According to PBE, GeSiO₄ (No. 65) (ε = +2.4% along [100], all other strain components zero) has a lowest optical phonon at the zone centre (negative if imaginary) of 192.6 cm⁻¹ and a mean electronic relative permittivity of 4.000. According to PBE, Y2C2N4O (C2/c) (+1% biaxial strain in the (001) plane) has an energy relative to the unstrained cell of 1.343 meV/atom and a mean in-plane stress, positive in tension of 1.949 GPa. At the r2SCAN level, ScCrO₃ (No. 161) (magnetic ordering: ferromagnetic) shows a largest spin moment on one atom of 2.464 μB. When ScCrO3 (Pnma) is measured, the ordered moment is 2.7 μB (for Cr, 1.5 K, neutron powder diffraction). According to HSEsol, a 2D sheet of TiSn₂S₃Se₃ (remark: doubtful) has an ionization potential of 6.66 eV. At the PBE level, AuCu₂Ti (No. 216) shows a volume of 14.7 Å³ per atom. At the SevenNet-0 (machine-learned potential) level, GeTiO4 (P63mc) shows an energy relative to the P-6m2 order of -11.71 meV/atom. According to HSE03, VSn₄S₉Se (No. 156) has a calculated band gap of 0.00 eV. At the PBEsol level, Cr₄GaTlC₂ (No. 187) shows a volume of 11.7 Å³ per atom.